Calculations on Ga3N2P in Amm2 with PBE+D3(BJ) yield a formation energy of 0.0 eV per atom.

With PET-MAD-S 1.6 (machine-learned potential), we obtain for ordered In0.5Al0.5Sb in P-4m2 (biaxially strained by -2.25% in the (001) plane, cell otherwise fixed) (remark: without LO-TO splitting) a highest zone-center phonon of 324 cm⁻¹.

Calculations on W3Ag in P2/m with SCAN (remark: doubtful: it includes the strain energy of another functional's geometry) yield a formation energy of 0.6 eV per atom.

With DFT (PBE), we obtain for barium iron tantalate in P4/mmm (-1.2% [100] uniaxial strain) (remark: not the ground state) a lattice constant c of 8.587 Å, a density of 7.290 g/cm³, a mean distance to the nearest neighbour of 2.157 Å, a shortest distance from Ba to its first shell of neighbours of 2.796 Å, a longest distance from Ba to its first shell of neighbours of 3.087 Å and a mean transverse strain of 0.382 %.

With PBE+U, we obtain for Ca2HfMnO6 in Fm-3m a volume of 12 Å³ per atom.

With DFT (PBE), we obtain for an atomically thin sheet of Cu2WBr6 a mean distance to the nearest neighbour of 2.399 Å, a height between the outermost atoms of 2.965 Å, a lattice constant a of 6.778 Å and a mean distance from the W site to its 6 nearest neighbours of 2.544 Å.

Calculations on ordered NiSi0.25Ge0.75 in Pm (-1% [010] uniaxial strain) with DFT (PBEsol) yield a volume of 13 Å³ per atom.

With GFN1-xTB (tight binding), we obtain for MnP-type nickel monosilicide (-1.5% (100) biaxial strain) (remark: doubtful: it relaxed to a cell whose proportions differ from the given one's by over 8%) a volume of 14 Å³ per atom. Measurements on unstrained NiSi (Pnma) find a volume of 12.09 Å³/atom (diffraction).

With DFT (PBEsol), we obtain for Ba2SnPbO6 in P4/mmm a density of 7.776 g/cm³, a mean distance to the nearest neighbour of 2.249 Å, a lattice constant a of 4.204 Å, a lattice constant c of 8.418 Å and a mean distance from the Sn site to its 4 nearest neighbours of 2.068 Å.

Calculations on Pt2NiSb2 in Ibam with DFT (PBE) yield a formation energy of -0.3 eV per atom.

With DFT (PBEsol), we obtain for VNbTe5 in Amm2 a density of states within about 0.2 eV of the Fermi level of 0.535 states/eV per atom, a spin polarisation near the Fermi level of 37.43 % and a largest spin moment on one atom of 1.793 μB.

With DFT (PBEsol), we obtain for palladium a volume of 15 Å³ per atom. Experiment gives it a volume of 14.75 Å³/atom (diffraction).

Calculations on Ru2PtNiSi4 in Pm with MACE-MPA-0 (machine-learned potential) yield a bulk modulus of 188 GPa.

With DFT (PBEsol), we obtain for MnFeCo in I4mm (remark: doubtful) a magnetic moment of 0.3 μB per atom.

Calculations on CsPt2Se3 in R-3m (biaxially strained by +2% in the (10-10) plane, cell otherwise fixed) with PET-OMat-S (machine-learned potential) yield an energy relative to the unstrained cell of 3.972 meV/atom and a mean in-plane stress, positive in tension of 1.028 GPa.

Calculations on Eu7Co4InGa12 in P4/m with PBE+U yield a magnetic moment of 2.1 μB per atom.

With DFT (PBEsol), we obtain for δ-Ni3Sb a formation energy of -0.2 eV per atom. In experiments on it, the formation enthalpy is -75.3 kJ/mol (δ).

With revTPSS, we obtain for ordered CuGa0.5Al0.5O2 in P-3m1 a computed smallest direct gap of 2.189 eV.

Calculations on Si2CGe in Cm ([010]–[001] shear strain: +3.6%) with PET-OMAD-S (machine-learned potential) yield an energy relative to the unstrained cell of 5.117 meV/atom and a shear stress of 2.980 GPa.

With DFT (PBE), we obtain for ordered Hf0.5Ti0.5SiC2 in P3m1 (+1.5% (0001) biaxial strain) a computed smallest direct gap of 1.116 eV.

With MACE-MPA-0 (machine-learned potential), we obtain for Sn5C7Si4 in P3m1 a volume of 15 Å³ per atom.

Calculations on ordered Ga0.25Al0.75N in P-43m (biaxially strained by +1.6% in the (001) plane, cell otherwise fixed) with PBE+D3 yield a computed band gap of 3.3 eV. Measurements on Ga0.25Al0.75N (alloy, P63mc) find a band gap of 5.2 eV (film, doped, 295 K, photoluminescence).

With DFT (PBEsol), we obtain for Pt3Cd in Pm-3m a volume of 16 Å³ per atom.

Calculations on ZrCd3 in Pm-3m with r2SCAN meta-GGA yield a volume of 21 Å³ per atom. Experimentally, ZrCd3 (P4/mmm) has a volume of 20.99 Å³/atom (diffraction).

With PET-OMat-S (machine-learned potential), we obtain for VNbS4 in I-4m2 a formation energy of -0.7 eV per atom.

Calculations on TaMoSTe3 in P3m1 with rVV10 yield a volume of 25 Å³ per atom.

With r2SCAN meta-GGA, we obtain for an atomically thin sheet of diantimony tritelluride an ionization energy of 5.1 eV.

Calculations on ZrGeSi4N8 in R3m with DFT (PBE) yield a volume of 10 Å³ per atom.

With SCAN, we obtain for L21 CrRu2Al (remark: not the ground state) a density of states within about 0.2 eV of the Fermi level of 0.862 states/eV per atom, a mean Fermi velocity of 1.897 10⁵ m/s, a spin polarisation near the Fermi level of 84.13 % and a largest spin moment on one atom of 1.434 μB.

Calculations on ordered Sn0.25Si0.75 in P3m1 (+1.6% (0001) biaxial strain) with GFN1-xTB (tight binding) yield an energy relative to the unstrained cell of 4.926 meV/atom and a mean in-plane stress, positive in tension of 2.093 GPa.

With r2SCAN meta-GGA, we obtain for Be3Ga in P-6m2 (remark: doubtful) a mean Fermi velocity of 12.59 10⁵ m/s.

Calculations on ordered Cd0.5Zn0.5Ga2O4 in F-43m (lattice fixed to that of CdZnIn4O8) with MACE-MPA-0 (machine-learned potential) yield a bulk modulus of 62 GPa.